DFT results

Within r2SCAN+rVV10, tetragonal LiIn2PTe2 in I-4m2 (temperature: 300) is found to have a lattice thermal conductivity along c at 300 K by the Boltzmann equation in r2SCAN of 3.26 W/(m K).
stannite-type Cu2ZnSiTe4 (temperature: 300) was studied in r2SCAN+rVV10, where its lattice thermal conductivity along c at 300 K by the Boltzmann equation in r2SCAN equals 8.04 W/(m K).
Within DFT (r2SCAN), cubic Li3TaTe4 in P-43m (temperature: 300) is found to have a lattice thermal conductivity along c at 300 K by the Boltzmann equation in r2SCAN of 1.04 W/(m K).
tetragonal Ag2MgSiTe4 in I-42m (temperature: 300) was studied in DFT (r2SCAN), where its lattice thermal conductivity along c at 300 K by the Boltzmann equation in r2SCAN equals 0.94 W/(m K).
Within DFT (r2SCAN), triclinic TlRh5S8 in P-1 (temperature: 300) is found to have a lattice thermal conductivity along c at 300 K by the Boltzmann equation in r2SCAN of 1.27 W/(m K).
Cu2HgSiSe4 in I-42m (temperature: 300) was studied in DFT (r2SCAN), where its lattice thermal conductivity along c at 300 K by the Boltzmann equation in r2SCAN equals 1.16 W/(m K).
rhombohedral ordered Ga0.2Al0.8N in R3m (temperature: 300, grain: 20) was studied in DFT (r2SCAN), where its lattice thermal conductivity along c at 300 K by the Boltzmann equation in r2SCAN equals 68.35 W/(m K).
Within DFT (r2SCAN), tetragonal CdGa2GeAs4 in I-42m (temperature: 300) is found to have a lattice thermal conductivity along c at 300 K by the Boltzmann equation in r2SCAN of 12.70 W/(m K).
rhombohedral Li5SrMgBi3 in R3m (temperature: 300) was studied in r2SCAN+rVV10, where its lattice thermal conductivity along c at 300 K by the Boltzmann equation in r2SCAN equals 1.25 W/(m K).
As measured, AlSb (cubic, F-43m) has a thermal conductivity of 0.57 W/(cm K) (300 K). Within r2SCAN+rVV10, wurtzite aluminum antimonide in P63mc (temperature: 300) is found to have a lattice thermal conductivity along c at 300 K by the Boltzmann equation in r2SCAN of 43.93 W/(m K).
tetragonal Zn2AuInTe4 in I-4 (temperature: 300) was studied in r2SCAN+rVV10, where its lattice thermal conductivity along c at 300 K by the Boltzmann equation in r2SCAN equals 0.88 W/(m K).
Within DFT (r2SCAN), rhombohedral Pa2O5 (protactinium pentoxide) in R-3m (temperature: 300) is found to have a lattice thermal conductivity along c at 300 K by the Boltzmann equation in r2SCAN of 6.92 W/(m K).
Within DFT (r2SCAN), rhombohedral MgZn2O3 in R3m (temperature: 300) is found to have a lattice thermal conductivity along c at 300 K by the Boltzmann equation in r2SCAN of 24.08 W/(m K).
Within DFT (r2SCAN), rhombohedral Ag3NSeO3 in R3c is found to have a lattice thermal conductivity along c at 300 K by the Boltzmann equation in r2SCAN of 0.91 W/(m K).
Within r2SCAN+rVV10, ZnSi2Te in R3m (temperature: 300) is found to have a lattice thermal conductivity along c at 300 K by the Boltzmann equation in r2SCAN of 15.24 W/(m K).
B2AsP in I-42d (temperature: 300) was studied in DFT (r2SCAN), where its lattice thermal conductivity along c at 300 K by the Boltzmann equation in r2SCAN equals 261.54 W/(m K) and its rise in the lattice thermal conductivity in r2SCAN at 300 K with one isotope of each element equals 4.3 %.
Pb3Ta4O13 in R3m (temperature: 300) was studied in DFT (r2SCAN), where its lattice thermal conductivity along c at 300 K by the Boltzmann equation in r2SCAN equals 1.70 W/(m K).
Within r2SCAN+rVV10, CaCo2O4 in P21/m (temperature: 300) is found to have a lattice thermal conductivity along c at 300 K by the Boltzmann equation in r2SCAN of 17.82 W/(m K).
Within DFT (r2SCAN), monoclinic SrPbDyTaO6 in P21/c (temperature: 300) is found to have a lattice thermal conductivity along c at 300 K by the Boltzmann equation in r2SCAN of 1.43 W/(m K).
tetragonal ZnAl2SnP4 in I-4 (temperature: 300) was studied in DFT (r2SCAN), where its lattice thermal conductivity along c at 300 K by the Boltzmann equation in r2SCAN equals 29.44 W/(m K).
Zn4SbAsI2 in I-42m (temperature: 300) was studied in r2SCAN+rVV10, where its lattice thermal conductivity along c at 300 K by the Boltzmann equation in r2SCAN equals 1.29 W/(m K).
Within DFT (r2SCAN), rhombohedral In3O3N in R3m (temperature: 300) is found to have a lattice thermal conductivity along c at 300 K by the Boltzmann equation in r2SCAN of 4.06 W/(m K).
Within DFT (r2SCAN), monoclinic Ga4Ge3O12 in C2/m (temperature: 300) is found to have a lattice thermal conductivity along c at 300 K by the Boltzmann equation in r2SCAN of 11.18 W/(m K).
NbTcS4 in Pmma (temperature: 300) was studied in r2SCAN+rVV10, where its lattice thermal conductivity along c at 300 K by the Boltzmann equation in r2SCAN equals 68.10 W/(m K).
Within DFT (r2SCAN), orthorhombic Sr2Sn in Pnma (temperature: 300) is found to have a lattice thermal conductivity along c at 300 K by the Boltzmann equation in r2SCAN of 1.07 W/(m K).
tetragonal Cs2CdSnTe4 in I-42m (temperature: 300) was studied in r2SCAN+rVV10, where its lattice thermal conductivity along c at 300 K by the Boltzmann equation in r2SCAN equals 1.37 W/(m K).
Within DFT (r2SCAN), rhombohedral TlAlSiO4 in R3c (temperature: 300) is found to have a lattice thermal conductivity along c at 300 K by the Boltzmann equation in r2SCAN of 1.90 W/(m K).
rhombohedral Li3Zr3TiNi4In3Pb in R3m (temperature: 300) was studied in DFT (r2SCAN), where its lattice thermal conductivity along c at 300 K by the Boltzmann equation in r2SCAN equals 4.54 W/(m K).
cubic RhAsSe in P213 (temperature: 300) was studied in DFT (r2SCAN), where its lattice thermal conductivity along c at 300 K by the Boltzmann equation in r2SCAN equals 26.61 W/(m K).
Measurements on MoS2 (P63/mmc) find a thermal conductivity of 4.75 W/(m K) (along c, 295 K, time-domain thermoreflectance). 2H-molybdenum disulfide in P63/mmc (temperature: 300) was studied in r2SCAN+D4, where its lattice thermal conductivity along c at 300 K by the Boltzmann equation in r2SCAN equals 1.89 W/(m K).
Within r2SCAN+rVV10, WSeS in P-3m1 (temperature: 300) is found to have a lattice thermal conductivity along c at 300 K by the Boltzmann equation in r2SCAN of 1.09 W/(m K).
Within r2SCAN+rVV10, triclinic ordered Mg0.375Cd0.625Sb in P1 (temperature: 300) is found to have a lattice thermal conductivity along c at 300 K by the Boltzmann equation in r2SCAN of 1.50 W/(m K).